Formula  Space group  measured  Functional  Computed band gap [eV]
AgCr(SeO3)2  R-3  -  HSE06  3.5
LiScC₂N₄  C2/m  -  HSE06  3.7
Ti₅Cu₁₂O₁₆  I23  -  HSE06  3.4
RuTl₄F₆  R3̄c  -  r2SCAN  0.8
Nb₂TaLiHO₃  P4/mmm  -  r2SCAN  0.0
ReVS₄  Pnma  -  HSE06  1.3
CrAg₃O₄  C2  -  HSE06  1.4
HfPt₃Cs₂Te₆  R3̄m  -  HSE06  1.3
Sb₂OSeS  P2₁/m  -  HSE06+D3  0.0
GaLiO₂  I4̄2d  GaLiO2 (Pna21): band gap = 5.6 eV (powder, optical band gap)  DD-r²SCANH with spin-orbit coupling  6.8
Ga₃AsS₃  Cm  -  DD-RSH-CAM with spin-orbit coupling  2.2
TaCu₂AgTe₄  P4̄2m  -  HSE06  1.7
As2Se2S  P21  As2Se2S (amorphous): optical gap = 1.62 eV (298 K, glass; edge at 15% transmission, 0.178 cm thick (absorption about 8 cm-1), optical transmission)  HSE06  1.8
Rb7NbBi2Sb2  P21  -  r²SCANh  1.5
LiScMg2B8  P6/mmm  -  r2SCAN  0.0